Simulation summary

Task: estimate the r2SCAN result for rhombohedral MnHfO<sub>3</sub> [R-3].
Answer: density 7.72 g/cm³, energy above competing phases 54 meV/atom and cohesive energy 6.61 eV/atom

Q: What does r2SCAN give for the (11-20) surface of AlSi3C3N [P3m1]?
A: The surface energy is 2.78 J/m².

As measured, NaAlH4 (I41/a) has a formation enthalpy of -116 kJ/mol, or -0.201 eV per atom.
Q: What does r2SCAN give for NaAlH4 [I41/a]?
A: The formation energy is -0.21 eV per atom.

Q: What does r2SCAN+rVV10 give for cubic CsBaBi [F-43m]?
A: The calculated least direct gap is 1.18 eV.

Q: What does G0W0 with spin-orbit coupling give for monoclinic Ga<sub>2</sub>AlSbSe<sub>3</sub> [Cm]?
A: The calculated band gap is 0.97 eV.

Q: What does evGW0 give for monoclinic HfSe<sub>2</sub>S [P2<sub>1</sub>/m]?
A: The calculated band gap is 1.51 eV.

Q: What does r2SCAN+rVV10 give for PtSi2As4 [P-1] (no spin)?
A: The formation energy is -0.29 eV per atom.

Q: What does r2SCAN give for monoclinic Ba<sub>3</sub>RuO<sub>5</sub> [C2/m]?
A: The density is 6.57 g/cm³, the energy above competing phases is -6 meV/atom, the cohesive energy is 5.36 eV/atom and the states at Fermi level is 0.22 per eV per atom.

Task: estimate the r2SCAN+rVV10 result for AgAsSe3 [P-1].
Answer: volume 26.6 Å³ per atom

Q: What does r2SCAN+rVV10 give for monoclinic AgGa<sub>4</sub>P<sub>3</sub>Se<sub>2</sub> [P2]?
A: The net magnetic moment is 0.00 μB per atom.

Task: estimate the r2SCAN+U result for TiNb2O4 [P1].
Answer: density 6.00 g/cm³ and energy above competing phases 41 meV/atom

Task: estimate the r2SCAN+rVV10 result for triclinic Bi<sub>2</sub>SiS<sub>5</sub> [P-1].
Answer: net magnetic moment 0.00 μB per atom

Task: estimate the PBEsol result for the (100) surface of CoCuBe [P4/mmm].
Answer: surface energy 2.40 J/m²

Task: estimate the r2SCAN result for hexagonal ThFeRu<sub>2</sub>B<sub>2</sub> [P-6m2].
Answer: volume 15.5 Å³ per atom

Q: What does PBEsol give for monoclinic SrFeAlTiN<sub>2</sub> [P2<sub>1</sub>/m]?
A: The formation energy is -0.96 eV per atom.

Task: estimate the r2SCAN result for SrScIO6 [P312].
Answer: bulk modulus 92 GPa

Q: What does r2SCAN+rVV10 give for SiSeF8 [P3]?
A: The formation energy is -2.63 eV per atom.

Q: What does r2SCAN give for K4FeTe3 [P213]?
A: The formation energy is -0.96 eV per atom.

Task: estimate the r2SCAN result for monoclinic Lu<sub>3</sub>O<sub>4</sub> [P2<sub>1</sub>/c].
Answer: density 9.24 g/cm³, energy above competing phases 62 meV/atom and cohesive energy 7.09 eV/atom

Q: What does PBEsol+DMFT at 600 K with a fixed double counting give for orthorhombic NiGa<sub>2</sub>Nb<sub>8</sub>Te<sub>8</sub> [I222] (double counting: fixed, bands: pbesol, kelvin: 600)?
A: The magnetic ions' share of the states at the poorer edge of the gap by DMFT, taken as 0 if there is no gap or a wide band sets it is 0.00 %.

Experiment gives BaZnO2 (P3121) a volume of 16.84 Å³/atom (diffraction).
Q: What does r2SCAN give for trigonal BaZnO<sub>2</sub> [P3<sub>1</sub>21]?
A: The volume is 16.8 Å³ per atom.

Task: estimate the LAK result for Cs3Al3Si20 [Pm-3n] (no spin).
Answer: formation energy -0.04 eV per atom

Q: What does r2SCAN give for Cu2RhTiO6 [#4]?
A: The formation energy is -1.53 eV per atom.

Task: estimate the r2SCAN result for cubic RbBaLuTeO<sub>6</sub> [F-43m].
Answer: density 7.23 g/cm³, energy above competing phases -35 meV/atom and cohesive energy 5.14 eV/atom